Calculated properties

rutile VO₂ [P4₂/mnm, #136], [110], [001] shear strain component = +2.4% / PBEsol / net magnetic moment 0.33 μB per atom
Ni₅SnP [P4/mmm, #123] / SevenNet-l3i5 (machine-learned potential) / formation energy -0.37 eV per atom
MgBeSnPbAs₄ [P1, #1] / TM (remark: doubtful: it includes the strain energy of another functional's geometry) / energy relative to the I-4 order -7.024 meV/atom
WTi₈ [I4/mmm, #139] / vdW-DF3-opt1 / density of states within about 0.2 eV of the Fermi level 2.025 states/eV per atom
La₃NbO₇ [Pnma, #62] / PBEsol / lowest optical phonon at the zone centre (negative if imaginary) 29.99 cm⁻¹ / mean electronic relative permittivity 5.037 / long-wavelength refractive index (mean over directions) 2.244
Hf3Se2Te4 [P-3m1] / optB88-vdW / formation energy -1.07 eV per atom
Mg₂SiS₄ [P-3m1, #164], uniaxial [11-20] strain of +2% / PET-OMat-S+D3(BJ) (machine-learned potential) / volume 19.6 Å³ per atom
MnGaGe [P4/nmm], -1% biaxial strain in the (001) plane / SevenNet-l3i5 (machine-learned potential) / volume 15.1 Å³ per atom
C₂N₄O₄S₃ [C2/c, #15], external pressure of 4.5 GPa / LDA / hole mass (harmonic mean over directions) 1.545 m_e
C₁₀H₁₀Br₆IN₂P [C2/m, #12] / HSE06+D3(BJ) / formation energy -0.15 eV per atom
Mn2B [Fddd] / PET-MAD-S 1.6 (machine-learned potential) / volume 8.6 Å³ per atom [lab value: Mn2B (I4/mcm): volume = 9.29 Å³/atom (diffraction)]
Mg₂GdCu [I4/mmm, #139], in the Mg₂GdAg lattice / HSE12s / theoretical band gap 0.00 eV